{"formula": "monoclinic Al₂LiPd₆Pt₃", "sg": "C2/m", "xc": "PET-OMAD-S (machine-learned potential)", "volume per atom [Å³ per atom]": 14}
{"formula": "LaRu2Sb2", "sg": "Fmmm", "xc": "PET-OMAD-S (machine-learned potential)", "volume per atom [Å³ per atom]": 21}
{"formula": "monoclinic CoRh", "sg": "C2/m", "xc": "PBEsol", "volume per atom [Å³ per atom]": 12}
{"formula": "tetragonal Al₅Fe₂Ti", "sg": "I4/mmm", "xc": "r2SCAN", "volume per atom [Å³ per atom]": 14}
{"formula": "D019 Co₃W", "sg": "P6₃/mmc", "xc": "optPBE-vdW", "volume per atom [Å³ per atom]": 12, "expt.": "volume = 11.69 Å³/atom (diffraction)"}
{"formula": "triclinic AsPS₈Sc₂", "sg": "P1", "xc": "PET-OMAD-S+D3(BJ) (machine-learned potential)", "volume per atom [Å³ per atom]": 20}
{"formula": "ScTi2NbC4", "sg": "Imma", "xc": "PET-OMAD-S (machine-learned potential)", "volume per atom [Å³ per atom]": 11}
{"formula": "trigonal C₃HfNbV", "sg": "P3m1", "xc": "PBEsol", "volume per atom [Å³ per atom]": 11}
{"formula": "rhombohedral HoS₂Tl", "sg": "R3̄m", "xc": "CHGNet 0.3.0 (machine-learned potential)", "remark": "not the ground state", "volume per atom [Å³ per atom]": 26}
{"formula": "monoclinic potassium cyanide", "sg": "Cc", "xc": "PET-OMAD-S (machine-learned potential)", "volume per atom [Å³ per atom]": 22}
{"formula": "trigonal AgBi₂Ni", "sg": "P3̄m1", "xc": "LDA", "volume per atom [Å³ per atom]": 22}
{"formula": "cubic In₃Ni₂Sn", "sg": "Pn3̄m", "xc": "HSE06", "volume per atom [Å³ per atom]": 20}
{"formula": "trigonal Al₂As₂BP", "sg": "P3m1", "xc": "PET-OMat-S (machine-learned potential)", "volume per atom [Å³ per atom]": 20}
{"formula": "orthorhombic Cs₂RbS₂Se₂Ta", "sg": "Fmm2", "xc": "r2SCAN", "volume per atom [Å³ per atom]": 38}
{"formula": "tetragonal Al₄CoCu₄NiPt₂Ta₄", "sg": "I4̄2m", "xc": "r2SCAN", "volume per atom [Å³ per atom]": 14}
{"formula": "monoclinic Cu₂InS₂Se", "sg": "Cc", "xc": "r2SCAN", "volume per atom [Å³ per atom]": 21}
{"formula": "monoclinic Mg₂O₈V₂Zn", "sg": "C2/m", "xc": "PET-OMAD-S+D3(BJ) (machine-learned potential)", "volume per atom [Å³ per atom]": 11}
{"formula": "monoclinic ZGP", "sg": "C2", "xc": "r2SCAN", "volume per atom [Å³ per atom]": 20, "expt.": "ZnGeP2 (I-42d): volume = 20.05 Å³/atom (diffraction)"}
{"formula": "TlSe-type GaInTe₂", "xc": "r2SCAN", "volume per atom [Å³ per atom]": 31}
{"formula": "monoclinic FeNb₂S₆", "sg": "Cm", "xc": "BEEF-vdW", "volume per atom [Å³ per atom]": 20}
{"formula": "trigonal Cl₆CsInMn", "sg": "P312", "xc": "r2SCAN", "volume per atom [Å³ per atom]": 33}
{"formula": "orthorhombic Co₂PtW", "sg": "Cmcm", "xc": "r2SCAN", "volume per atom [Å³ per atom]": 13}
{"formula": "Zr2TiCu", "sg": "P4/mmm", "xc": "r2SCAN+D3(BJ)-ATM", "volume per atom [Å³ per atom]": 18}
{"formula": "rhombohedral IrPt₃Sc₂", "sg": "R3̄m", "xc": "LDA", "volume per atom [Å³ per atom]": 17}
{"formula": "trigonal Hg₃S₂Se", "sg": "P3m1", "xc": "r2SCAN", "volume per atom [Å³ per atom]": 27}
{"formula": "α-tantalum metal", "xc": "HSE06", "volume per atom [Å³ per atom]": 18, "expt.": "volume = 18.06 Å³/atom (diffraction)"}
{"formula": "orthorhombic AgAsSe", "sg": "Pnma", "xc": "PBEsol", "volume per atom [Å³ per atom]": 25}
{"formula": "Ni3Sn", "sg": "P63/mmc", "xc": "PBEsol", "volume per atom [Å³ per atom]": 12, "expt.": "volume = 12.89 Å³/atom (diffraction)"}
{"formula": "trigonal Ag₂Ga₂MgSr", "sg": "P3̄m1", "xc": "r2SCAN", "volume per atom [Å³ per atom]": 22}
{"formula": "monoclinic CN₅Nb₄Ta₂", "sg": "C2/m", "xc": "PBEsol", "volume per atom [Å³ per atom]": 11}
{"formula": "Sc4AsSe3", "sg": "Cmmm", "xc": "PBEsol", "volume per atom [Å³ per atom]": 20}
{"formula": "tetragonal Br₆SeTl₂", "sg": "I4/m", "xc": "r2SCAN", "volume per atom [Å³ per atom]": 32}